How well do first-principles methods describe Rb2SeO4 (Pnma)?

Formation energy
- calculated, r2SCAN: -1.547 eV/atom
- measured: -1116.5 kJ/mol, or -1.6531 eV/atom (formation enthalpy, powder, 298.15 K, solution calorimetry)
- measured: -1114.2 kJ/mol, or -1.6497 eV/atom (formation enthalpy, 298 K)

Volume
- calculated, r2SCAN: 18.94 Å³/atom
- measured: 19.18 Å³/atom (diffraction)

Density
- calculated, r2SCAN: 3.93 g/cm³
- measured: 3.9 g/cm³ (rhombic)